Computed values

According to HSE06, ZnCd2S3 (space group P3m1) has a theoretical lowest direct bandgap of 2.275 eV.
At the LDA level, 8H-zinc sulphide (under biaxial strain of -3.6% in the (10-10) plane) shows a theoretical lowest direct bandgap of 1.888 eV. Measurements on unstrained ZnS (8H, P63mc) find a band gap of 3.83 eV.
According to PBEsol, PtAgKF6 (space group P312) has a theoretical lowest direct bandgap of 2.240 eV.
At the HSE06 level, Zr3Se3S2Te (space group P1) shows a theoretical lowest direct bandgap of 1.558 eV.
According to AM05, AgCaSb (space group F-43m) (remark: doubtful: the gap is so narrow that the bands may be crossed or inverted) has a theoretical lowest direct bandgap of 0.088 eV.
At the HSE06+D3(BJ) level, Al4Se4BrClI2 (space group P1) shows a theoretical lowest direct bandgap of 2.852 eV, an isotropic shear modulus μ (Hill approximation) of 10.22 GPa, a Hill Young's modulus EH of 25.48 GPa and an isotropic Poisson ratio (VRH) of 0.246.
According to B1WC, MoMg3P4 (space group Pmn21) (-0.5% [100] uniaxial strain) has a theoretical lowest direct bandgap of 1.610 eV.
At the optB88-vdW level, Ruddlesden-Popper Zn2K3F7 (under biaxial strain of +2.4% in the (100) plane) shows a theoretical lowest direct bandgap of 5.239 eV.
At the HSE06 level, Cd5MgSe2Te4 (space group P3m1) shows a theoretical lowest direct bandgap of 1.287 eV.
According to GW (G0W0 from HSE06), AuBiTe2 (space group R-3m) has a theoretical lowest direct bandgap of 1.626 eV.
At the rev-vdW-DF2 level, Li2ZrO3 (lithium zirconate) (space group C2/c) shows a theoretical lowest direct bandgap of 4.764 eV. Experiment gives it a smallest direct gap of 5.5 eV (powder, UV-vis diffuse reflectance).
According to DD-RSH-CAM, CdK2GeS4 (space group I-4) has a theoretical lowest direct bandgap of 4.252 eV.
According to GW (G0W0 from HSE06), BiLiSSe (space group R3m) has a theoretical lowest direct bandgap of 2.003 eV.
According to r2SCAN, BeZn3O4 (space group P-4m2) has a theoretical lowest direct bandgap of 1.779 eV.
At the HSE06 level, rhombohedral perovskite potassium niobate (+3% [11-20] uniaxial strain) shows a theoretical lowest direct bandgap of 4.599 eV.
According to r2SCAN, Ga5As4Sb (space group I-4m2) has a theoretical lowest direct bandgap of 0.559 eV.
At the HSE06 level, W3Ge4Si2 (space group C222) (remark: doubtful) shows a theoretical lowest direct bandgap of 0.916 eV.
At the HSE06+D3(BJ) level, MgTl2O2 (space group R-3m) shows a theoretical lowest direct bandgap of 1.556 eV.
At the HSE06 level, AuSr2P (space group R-3m) shows a theoretical lowest direct bandgap of 0.942 eV.
According to vdW-DF, B3PAsSb (space group Imm2) has a theoretical lowest direct bandgap of 0.826 eV.
According to HSE06, alpha-cristobalite germania (space group P41212) (under uniaxial strain of +2.25% in the [100] direction, other dimensions fixed) has a theoretical lowest direct bandgap of 5.525 eV. Experimentally, unstrained GeO2 (rutile, P42/mnm) has a band gap of 4.6 eV.
According to MS0, AlB2N3 (space group Imm2) has a theoretical lowest direct bandgap of 4.090 eV.
At the GFN1-xTB (tight binding) level, TiSi3C4 (space group P-4m2) shows a theoretical lowest direct bandgap of 0.918 eV.
According to DD-r²SCANH, double perovskite LuBa2SbO6 has a theoretical lowest direct bandgap of 6.380 eV.
According to HSE06, Cu2ScYO2S2 (space group P4mm) has a theoretical lowest direct bandgap of 2.602 eV.
At the DD-RSH-CAM level, Zn3CdMgS5 (space group R3m) shows a theoretical lowest direct bandgap of 3.520 eV.
At the PBEsol level, Zr2SiGeO8 (space group I-4m2) (under biaxial strain of +2% in the (110) plane) shows a theoretical lowest direct bandgap of 4.608 eV.
At the mBJ level, SnSrSe2 (space group Cm) shows a theoretical lowest direct bandgap of 0.810 eV.
According to HSE06, HgMgSeTe (space group P3m1) has a theoretical lowest direct bandgap of 0.530 eV and a hole effective mass (harmonic mean over directions) of 0.222 mₑ.
According to r2SCAN, sphalerite zinc telluride (under uniaxial strain of +2.4% in the [001] direction, other dimensions fixed) has a theoretical lowest direct bandgap of 1.643 eV. Measurements on unstrained ZnTe (zinc blende, F-43m) find a band gap of 2.25 eV.
According to r²SCAN+SOC, Zn4SSeTe2 (space group P3m1) has a theoretical lowest direct bandgap of 0.640 eV.
At the LDA level, YBi3O4Se2 (space group Amm2) (-1% biaxial strain in the (001) plane) shows a theoretical lowest direct bandgap of 1.814 eV.